{"formula": "tricalcium aluminate", "sg": "I4/mmm", "xc": "SevenNet-0+D3(BJ) (machine-learned potential)", "volume [A^3/atom]": 11.5, "experiment": "Ca3Al2O6 (Pm-3m): volume = 13.43 Å³/atom (diffraction)"}
{"formula": "Sn3NiSr", "sg": "I4mm", "xc": "GGA-PBEsol", "volume [A^3/atom]": 24.0, "experiment": "volume = 24.44 Å³/atom (diffraction)"}
{"formula": "Cd2ZnSe3", "sg": "Cmc21", "xc": "MACE-MPA-0 (machine-learned potential)", "volume [A^3/atom]": 27.9}
{"formula": "BiFeTi3Sc3Sb", "sg": "P-6", "xc": "DFT-LDA", "remark": "doubtful", "volume [A^3/atom]": 18.9}
{"formula": "vanadium dioxide", "sg": "Cmcm", "xc": "SevenNet-0 (machine-learned potential)", "volume [A^3/atom]": 12.7, "experiment": "VO2 (P21/c): volume = 9.79 Å³/atom (diffraction)"}
{"formula": "ZrAu", "sg": "P4/mmm", "xc": "r²SCAN", "volume [A^3/atom]": 19.6}
{"formula": "ordered Zr0.75Ti0.25O2", "sg": "Cmmm", "xc": "MACE-MPA-0 (machine-learned potential)", "volume [A^3/atom]": 12.6}
{"formula": "Sn2Nb", "sg": "I4/mcm", "xc": "MACE-MPA-0 (machine-learned potential)", "volume [A^3/atom]": 22.6, "experiment": "Sn2Nb (Fddd): volume = 22.12 Å³/atom (diffraction)"}
{"formula": "Ru3Ti2Sc", "sg": "P4/mmm", "xc": "PET-MAD-S 1.6 (machine-learned potential)", "volume [A^3/atom]": 15.1}
{"formula": "InLiK2As2", "sg": "Cmce", "xc": "r²SCAN", "volume [A^3/atom]": 26.8, "experiment": "volume = 26.55 Å³/atom (diffraction)"}
{"formula": "ScAsTe", "sg": "Pnma", "xc": "HSE", "volume [A^3/atom]": 22.1}
{"formula": "BaIrIn2", "sg": "R3m", "xc": "PET-MAD-S 1.6 (machine-learned potential)", "volume [A^3/atom]": 28.4, "experiment": "BaIrIn2 (Cmcm): volume = 25.71 Å³/atom (diffraction)"}
{"formula": "Mg4HfZr3Cu3AgIn4", "sg": "R3m", "xc": "PET-OMAD-S (machine-learned potential)", "volume [A^3/atom]": 18.9}
{"formula": "chalcopyrite magnesium silicon arsenide", "xc": "HSE12", "volume [A^3/atom]": 23.1}
{"formula": "V2FeBaNa2O8", "sg": "P-3m1", "xc": "r²SCAN", "volume [A^3/atom]": 13.4, "experiment": "volume = 13.65 Å³/atom (293 K, diffraction)"}
{"formula": "Sn8Rh4LaCa3", "sg": "Cm", "xc": "PET-OMat-S (machine-learned potential)", "volume [A^3/atom]": 23.2}
{"formula": "CoUBa2O6", "sg": "Fm-3m", "xc": "GGA-PBEsol", "volume [A^3/atom]": 14.1}
{"formula": "Pt4RuTa", "sg": "F-43m", "xc": "MACE-MPA-0 (machine-learned potential)", "volume [A^3/atom]": 16.3}
{"formula": "Cu3FeSb4Te4", "sg": "Pm", "xc": "PET-OMat-S (machine-learned potential)", "remark": "not the ground state", "volume [A^3/atom]": 29.3}
{"formula": "GaInB3Sb5", "sg": "Cm", "xc": "GGA-PBEsol", "volume [A^3/atom]": 22.4}
{"formula": "alpha-PtTi", "xc": "PET-MAD-S 1.6 (machine-learned potential)", "volume [A^3/atom]": 15.4, "experiment": "PtTi (Pm-3m): volume = 16.26 Å³/atom (diffraction)"}
{"formula": "WYN3", "sg": "Pmc2_1", "xc": "r²SCAN", "volume [A^3/atom]": 12.9}
{"formula": "Co4ZrHf5Sc4", "sg": "P1", "xc": "PET-OMat-S (machine-learned potential)", "volume [A^3/atom]": 19.3}
{"formula": "Ga8InZn6", "sg": "R-3", "xc": "GGA-PBEsol", "volume [A^3/atom]": 17.4}